GaTaC2 [P63mc] / HSE06 hybrid DFT / calculated smallest direct gap 1.830 eV
W₂MoO₉ [Cmmm], shear strain of +2.25% between the [100] and [010] directions / WC / calculated smallest direct gap 0.518 eV
GeSi2O6 [C2] / DFT-LDA / calculated smallest direct gap 4.737 eV
YTaO4 [P-4m2] / GW (G0W0 from LDA) / calculated smallest direct gap 4.430 eV [experiment: YTaO4 (C2/c): band gap 5.0 eV (transmittance)]
α-SeBr, +1.6% biaxial (010) strain at constant perpendicular cell length / HSE06@PBE / calculated smallest direct gap 2.206 eV
zinc-blende CdTe [F4̄3m] / PBE0@PBE / calculated smallest direct gap 1.878 eV [experiment: band gap 1.45 eV (bulk)]
CaCdSSe [Pmm2] / mBJ (remark: doubtful) / calculated smallest direct gap 0.237 eV
Sc6Se2Te7 [C2/m] / HSE06 hybrid DFT / calculated smallest direct gap 2.120 eV
PbTiO3 [I4/mcm] / DFT (PBEsol) / calculated smallest direct gap 1.579 eV
Sr2HfSnO6 [P4/m], +1% biaxial strain in the (001) plane / HSE06@PBE / calculated smallest direct gap 5.605 eV
chalcopyrite MgSiAs₂ / DFT-LDA / calculated smallest direct gap 1.400 eV [experiment: band gap 1.83 eV]
GeSiS₄ [I4̄] / LAK / calculated smallest direct gap 3.156 eV
TiSn₂S₃Se₃, two-dimensional crystal / MS2 / calculated smallest direct gap 0.916 eV
hexagonal ZnTe [P6₃mc], +1.5% (0001) biaxial strain / PBE0@PBE / calculated smallest direct gap 2.867 eV [experiment: ZnTe (P63mc): band gap 2.3 eV (nanostructure, micro-photoluminescence of single nanowires at room temperature)]
HfSiO₄ [Cmmm] / HSE06@PBE / calculated smallest direct gap 3.819 eV
Ag₂SnCSiO₇ [P2₁/m] / HSE06@PBE / calculated smallest direct gap 3.519 eV
Na₃PS₂Se₂ [Fmm2] / HSE03 / calculated smallest direct gap 2.361 eV
Bi₂O₂Te [R3m] / rev-vdW-DF2 / calculated smallest direct gap 0.415 eV
Hg₂ZnTe₃ [C2], +1% (001) biaxial strain / GW (G0W0 from PBE) / calculated smallest direct gap 1.365 eV
Sn3GeSi2N8 [Pm], +1% biaxial strain in the (001) plane / DFT (PBEsol) / calculated smallest direct gap 1.179 eV
NaYO₂ [R3̄m] / PBE0@PBE / calculated smallest direct gap 6.596 eV
zinc-blende InP / HSE06@PBE / calculated smallest direct gap 1.068 eV [experiment: band gap 1.35 eV (sphalerite, at Γ)]
wurtzite AlN [P63mc], -0.75% uniaxial strain along [11-20] / DFT (PBEsol) / calculated smallest direct gap 4.166 eV [experiment: unstrained AlN (wurtzite, P63mc): band gap 6.2 eV (298 K)]
corundum-type In₂O₃ / r2SCAN meta-GGA / calculated smallest direct gap 1.807 eV [experiment: In2O3 (Ia-3): band gap 2.6 eV]
In₃Al₂P₅ [R3m], uniaxially strained by +2.4% along [0001], zero transverse strain / r2SCAN meta-GGA / calculated smallest direct gap 1.501 eV [experiment: In3Al2P5 (alloy, P63mc): band gap 2.23 eV (nanostructure, 300 K, photoluminescence)]
CaLa₂TiO₆ [R3̄] / DFT (PBE) / calculated smallest direct gap 3.298 eV
ScAlN2 [R-3m], -1% biaxial strain in the (0001) plane / DFT (PBEsol) / calculated smallest direct gap 1.333 eV
BaPbTi2O6 [Pm], -1% biaxial strain in the (001) plane / DFT (PBE) / calculated smallest direct gap 1.930 eV
NaSnP [P6₃mc], +3% biaxial (101̄0) strain at constant perpendicular cell length / GW (G0W0 from PBE) / calculated smallest direct gap 1.199 eV
Mg₂CdZn₃O₆ [R3] / DFT (PBE) / calculated smallest direct gap 1.413 eV
HfZrSe₄ [Pc] / PBE0@PBE / calculated smallest direct gap 2.260 eV
MgCdZn₂Se₄ [P3m1] / DFT (PBEsol) / calculated smallest direct gap 0.945 eV